DFT results

With r2SCAN meta-GGA, we obtain for Br6GeK2 [I4/m] a crystallographic density Dx of 3.726 g/cm³, an average nearest-neighbor distance of 2.705 Å, a unit cell dimension a of 7.200 Å, a lattice parameter c of 10.84 Å and a Br-site bond distance averaged over the first neighbor shell of 2.497 Å.

With SCAN+rVV10, we obtain for MgAl2SnO6 [P-3m1] a median optical transition energy of 10.35 eV.

With HSEsol, we obtain for Ca2O6SnTi [Fm-3m] (at the lattice parameters of Pb2TiSnO6) a calculated energy band gap of 4.60 eV.

Calculations on cabriite (CuPd2Sn) with DFT (PBEsol) yield an average DOS within approximately ±0.4 eV of the Fermi level of 0.463 states/eV per atom and a structural energy difference relative to the Pmma form of 3.18 meV/atom.

With ωB97X, we obtain for CdI2-type HfSe2 (under +1.12% shear between [11-20] and [1-100]) a calculated minimum vertical band gap of 6.436 eV. In experiments on unstrained HfSe2 (1T, P-3m1), the smallest direct gap is 2.02 eV (reflectivity).

With WC, we obtain for Co2GeRu2Si [P4mm] (at the lattice parameters of Co2Ni2GeSi) an average DOS within approximately ±0.2 eV of the Fermi level of 1.215 states/eV per atom.

With DFT-LDA, we obtain for AlAuTe2 [I-42d] a bulk modulus of 62 GPa.

Calculations on HHoTe [P-6m2] with DFT (PBEsol) (remark: not the ground state) yield a V/N of 18.5 Å^3/atom.

Calculations on Sr3SnS4 [Pm-3m] with DFT (PBEsol) yield a single-crystal elastic constant C44 of 21.68 GPa, a Poisson's ratio from the Hill-averaged bulk and shear moduli of 0.258, a longitudinal sound velocity vl (polycrystalline) of 4.907 km s⁻¹, a transverse sound velocity vt of the polycrystalline aggregate of 2.802 km s⁻¹ and a Debye temperature from elastic constants of 313.0 K.

With HSE06 hybrid DFT, we obtain for In2N5Sc2Y [Imm2] a calculated energy band gap of 2.31 eV.

Calculations on InGaAl2N4 [P3m1] with DFT (PBEsol) (remark: doubtful) yield a ⟨ε∞⟩ of 5.873 and a directionally averaged long-wavelength refractive index of 2.424.

With PET-OMAD-S (machine-learned potential), we obtain for Ag5Ga4 [I4/mmm] a lowest zone-centre optic mode frequency (negative when imaginary) of 38.55 1/cm.

With r2SCAN+rVV10, we obtain for Br2GeH2 [C2/m] (at the lattice parameters of GeH2Cl2) (remark: doubtful) a hole effective mass mh* harmonically averaged over directions of 1.480 m_e.

With r2SCAN meta-GGA, we obtain for CoNi2Si4 [R-3m] a bulk modulus of 176 GPa.

With DFT (PBEsol), we obtain for Cl6LuNa3 [R3] a hole effective mass mh* harmonically averaged over directions of 1.357 m_e.

With HSE12s, we obtain for C4Nb2TiW [R3m] a V/N of 10.5 Å^3/atom.

Calculations on VPd7 [I4/mmm] (+3% biaxial strain in the (110) plane) with r2SCAN meta-GGA yield a unit cell dimension a of 3.928 Å, a lattice parameter c of 15.81 Å, a crystallographic density Dx of 10.85 g/cm³, an average nearest-neighbor distance of 2.705 Å, a minimum first-shell coordination distance d_min of V of 2.705 Å and a maximum first-shell V–neighbour separation r_max of 2.848 Å.

With DFT (PBEsol), we obtain for NaH6PO6 [P212121] (remark: without LO-TO splitting) a highest phonon wavenumber at q = 0 (without LO–TO splitting) of 3546 1/cm.

With DFT (PBEsol), we obtain for Pd3Si4Y2Zn [P-4m2] (ε_biax = +1% in the (001) plane) a V/N of 16.9 Å^3/atom.

Calculations on In2MgSe2Te2 [C2] (ε_biax = -3.6% in the (001) plane) with GW (G₀W₀@HSE06) yield a calculated minimum vertical band gap of 2.150 eV.

With r2SCAN meta-GGA, we obtain for Ag3AlPd4 [I4/mmm] (at the lattice parameters of Pd4Zn3Al) an average nearest-neighbor distance of 2.614 Å and an average distance from the Ag site to its 14 nearest neighbors of 2.811 Å.

Calculations on WMo3S2Se6 [P-6m2] with GFN1-xTB (tight binding) (remark: doubtful: it relaxed to a cell whose proportions differ from the given one's by over 8%) yield a calculated minimum vertical band gap of 0.308 eV.

With HSE06 hybrid DFT, we obtain for NpN [P63mc] a V/N of 19.3 Å^3/atom.

With PBE0-1/3, we obtain for CdCu4S7Si2 [C2] a calculated minimum vertical band gap of 3.844 eV.